When anti-CdI2-type ditantalum carbide (-2% isotropic strain within the (0001) plane) is calculated with PBE (remark: doubtful), the average band velocity magnitude at E_F is 4.072 10⁵ m/s.

When monoclinic Mo3Nb2Cr3N8 [Pm, monoclinic] is calculated with PBEsol (remark: not the ground state), the formation energy is -0.64 eV atom⁻¹.

We ran PET-OMat-S+D3(BJ) (machine-learned potential) on AuInBr4 [C2/m] (remark: without LO-TO splitting) and found that its top zone-centre optical mode is 183 1/cm.

In experiments on unstrained BN (P63/mmc), the volume is 9.04 Å³/atom (diffraction). When hexagonal boron nitride [P63/mmc, hexagonal] (-1% isotropic strain within the (0001) plane) is calculated with GFN1-xTB (tight binding), the volume per atom is 9.0 Å^3/atom.